Calculated properties

Q: What does rev-vdW-DF2 give for LaTaO4 (space group Pbca, #61) ((001) biaxial strain, ε_∥ = +2.4%, ε_⊥ = 0)?
A: The hole conductivity effective mass (directional harmonic mean) is 2.220 m0.

Q: What does PBEsol give for CsAgCdSe2 (space group I-4m2, #119)?
A: The single-crystal elastic constant C13 is 17.39 GPa, the single-crystal elastic constant C33 is 37.63 GPa, the single-crystal elastic constant C44 is 12.14 GPa, the optical transition energy (median) is 4.646 eV, the ν (Hill average) is 0.292 and the polycrystalline P-wave velocity is 2.752 km/s.

Task: estimate the r2SCAN+SOC result for ordered CrSeCl0.5I0.5 (space group Pmm2, #25).
Answer: magnetic moment 1.00 Bohr magnetons per atom

Measurements on unstrained Nb3Si (Pm-3m) find a volume of 18.79 Å³/atom (diffraction).
Task: estimate the PBEsol result for A15 Nb3Si (space group Pm-3n) (-0.75% biaxial strain in the (001) plane).
Answer: atomic volume 16.0 Å³/atom

Q: What does r2SCAN give for PbGeP2 (space group I-42d, #122)?
A: The atomic volume is 23.9 Å³/atom.

Task: estimate the r2SCAN result for ordered Mg0.2Cd0.4Zn0.4O (space group P1, #1) (remark: doubtful).
Answer: hole conductivity effective mass (directional harmonic mean) 0.643 m0

Task: estimate the B3LYP result for NaFeAlH6 (space group P312) (-1.5% biaxial strain in the (0001) plane).
Answer: calculated electronic band gap 3.58 eV

Task: estimate the BEEF-vdW result for YPd5Se (space group P4/mmm, #123).
Answer: formation energy from the elements -0.58 eV/atom

Task: estimate the HSE06 result for Cr2Ga2Se5 (space group P-3m1, #164).
Answer: magnetic moment 0.88 Bohr magnetons per atom

Q: What does PET-OMat-S (machine-learned potential) give for Mn2CoIn (space group F-43m, #216) (ε_biax = +2.4% in the (001) plane)?
A: The strain energy E_s is 2.731 meV per atom and the mean biaxial stress (tension positive) is 1.925 GPa.

Task: estimate the r2SCAN result for ZrTi2MoZn2 (space group Cmmm, #65).
Answer: distance from zirconium to the furthest atom in its first coordination sphere 3.297 Å

Task: estimate the vdW-DF2 result for 4Hb-TaSe2 (space group P63/mmc, #194).
Answer: near-Fermi-level density of states (DOS, window half-width ≈ 0.4 eV) 0.584 states/eV per atom

In experiments on BaLi2GeS4 (I-42m), the band gap is 3.66 eV (powder).
Q: What does DD-PBE0 give for BaLi2GeS4 (space group I-42m, #121)?
A: The calculated electronic band gap is 3.51 eV.

Task: estimate the HSE06+BSE result for C3H7PO2 (space group P-1, #2) (at 2 GPa).
Answer: electron–hole binding energy of the lowest direct excitonic state 2.552 eV, lowest bright exciton energy 4.155 eV and refractive index at 589 nm including excitonic effects 1.841

Q: What does SOGGA give for CaS2C2O6F6 (space group R-3)?
A: The m_e* is 0.95 m0.

Task: estimate the PBEsol+DMFT result for PdPt4Ni3 (space group I4/mmm, #139).
Answer: largest persistent d-electron local moment in the paramagnet 0.399 μB, maximum equal-time d-shell moment 1.073 μB and mass enhancement m*/m 1.573